Ba4ZnO (Immm, no. 71)
functional: r²SCAN
formation energy: -0.89 eV per atom

FeC3O3S (P-1, no. 2)
functional: HSE06
theoretical band gap: 3.67 eV

BaMg4Sn2 (P42/mnm, no. 136)
functional: r²SCAN
formation energy: -0.40 eV per atom

Zr2(PO4)2(SeO4) (Pc, no. 7)
functional: r²SCAN
electronic permittivity by r2SCAN: 3.02

MgNi4O8 (R-3m), temperature: 300, mass of: Mg, mass: 139.0
functional: Boltzmann equation in r²SCAN+U, with Mg's mass set to 139
remark: without scattering by spins
mean lattice thermal conductivity at 300 K by the Boltzmann equation in r2SCAN+U, with one element's mass changed: 19.27 W/(m K)
lattice thermal conductivity in its best direction at 300 K by the Boltzmann equation in r2SCAN+U, with one element's mass changed: 24.86 W/(m K)
lattice thermal conductivity in its worst direction at 300 K by the Boltzmann equation in r2SCAN+U, with one element's mass changed: 8.09 W/(m K)
ratio of the best direction's lattice thermal conductivity to the worst's at 300 K by the Boltzmann equation in r2SCAN+U, with one element's mass changed: 3.07
mean lattice thermal conductivity with one isotope of each element at 300 K by the Boltzmann equation in r2SCAN+U, with one element's mass changed: 20.55 W/(m K)
lattice thermal conductivity along a at 300 K by the Boltzmann equation in r2SCAN+U, with one element's mass changed: 24.86 W/(m K)

antifluorite Mg2C, (111)-oriented surface
functional: r²SCAN
ionization potential: 3.01 eV

Sr2Ga3Sn (P3m1, no. 156)
functional: r²SCAN
shear modulus: 36 GPa
Young's modulus: 85 GPa

CrPt6Al (P4/mmm, no. 123)
functional: r²SCAN
density: 17.54 g/cm³
energy above competing phases: 17 meV/atom
cohesive energy: 5.66 eV/atom
states at Fermi level: 1.08 per eV per atom

telluronevskite (Bi3TeSe2)
functional: HSE06
formation energy: -0.28 eV per atom

Ba2Sc2O5 (Pbam), temperature: 300, mass of: Ba, mass: 226.0
functional: Boltzmann equation in r²SCAN, with Ba's mass set to 226
mean lattice thermal conductivity at 300 K by the Boltzmann equation in r2SCAN, with one element's mass changed: 4.29 W/(m K)
lattice thermal conductivity in its best direction at 300 K by the Boltzmann equation in r2SCAN, with one element's mass changed: 4.95 W/(m K)
lattice thermal conductivity in its worst direction at 300 K by the Boltzmann equation in r2SCAN, with one element's mass changed: 3.87 W/(m K)
ratio of the best direction's lattice thermal conductivity to the worst's at 300 K by the Boltzmann equation in r2SCAN, with one element's mass changed: 1.28
mean lattice thermal conductivity with one isotope of each element at 300 K by the Boltzmann equation in r2SCAN, with one element's mass changed: 4.30 W/(m K)
mean width of the phonons, as a share of their frequency, at 300 K by the Boltzmann equation in r2SCAN, with one element's mass changed: 2.52 %

antiperovskite Er3TlC
functional: r²SCAN
remark: 4f levels left out
theoretical band gap: 0.00 eV

BaAu2SiS4 (I222, no. 23)
functional: HSE06
formation energy: -0.96 eV per atom

Ag3BO3 (R32, no. 155)
functional: Meep, on r²SCAN
contrast of the mask's dense lines: 99.9 %
mask's difference in best focus between two pitches: 12.5 nm

TbCuAl (P-62m, no. 189)
functional: r²SCAN, for the best-conducting or the mean polarisation
remark: above a zero of ε1 at 1.27 eV that is too damped to count
energy of the lowest plasmon for the best-conducting or the mean polarisation: 14.36 eV

hexagonal NiTe
functional: r²SCAN+rVV10
formation energy: -0.17 eV per atom
measured: formation enthalpy -8.52 kcal/mol (NiAs type, 298 K)

monoclinic Y2O3 (C2/m, no. 12)
functional: PBE0
volume: 13.7 Å³ per atom
measured: Y2O3 (Ia-3): volume 14.89 Å³/atom (diffraction)

AsTeSe2 (P1)
functional: HSEsol
theoretical least direct gap: 1.50 eV
theoretical band gap with spin-orbit coupling: 1.31 eV
density: 4.43 g/cm³
energy above competing phases: 55 meV/atom

MgZn2Te3 (Imm2, no. 44)
functional: AMSET without the carriers' screening of phonons (r²SCAN's bands fitted to HSE06's, with spin-orbit coupling)
Seebeck coefficient with 10¹⁹ electrons per cm³ at 900 K by AMSET: -217 μV/K
rate at which polar phonons scatter electrons in the pure crystal at 900 K: 95.9 per ps
share of polar phonons in the pure crystal's scattering of electrons at 900 K: 93 %
conductivity with 10¹⁹ electrons per cm³ at 900 K by AMSET: 115 S/cm

ordered Mg0.2Cd0.8O (P-6m2, no. 187)
functional: r²SCAN
volume: 14.6 Å³ per atom

KAlSi3O8 (P-1)
functional: r²SCAN
Debye mean of the sound speeds: 3.70 km/s
highest sound speed in any direction: 8.57 km/s
lowest sound speed in any direction: 2.48 km/s
acoustic impedance of a polycrystal: 16.4 MRayl
least lattice thermal conductivity at 300 K by Cahill's model: 1.09 W/(m K)

kesterite Cu2ZnSiTe4
functional: strained cells' stresses (r²SCAN+rVV10)
longitudinal modulus, as AMSET was given it: 97 GPa

Hg3BeS4 (I-42m)
functional: r²SCAN, at 300 K with vibrations
volume at 300 K with vibrations by r2SCAN: 22.61 Å³ per atom

Rb2Cd2Si2O7 (C2/c), (11-1) surface
functional: r²SCAN+rVV10
surface energy: 0.62 J/m²

Ba2TeO5 (Pnma)
functional: r²SCAN+rVV10
net magnetic moment: 0.00 μB per atom